* BaH₂ in P6₃/mmc: DFT (PBEsol) formation energy -0.54 eV per atom [measured: BaH2 (distorted PbCl2 type, Pnma): formation enthalpy -40.9 kcal/mol]
* BaSrTa2O6 in Fm-3m: DFT (PBEsol) formation energy -3.01 eV per atom
* SnSi₄C₂Ge₃ in R3m: rev-vdW-DF2 formation energy 0.32 eV per atom
* NaCl-type InSe: r2SCAN+D3(BJ) (remark: doubtful: it includes the strain energy of another functional's geometry) formation energy -0.56 eV per atom [measured: InSe (R3m): formation enthalpy -118 kJ/mol (at 298 K)]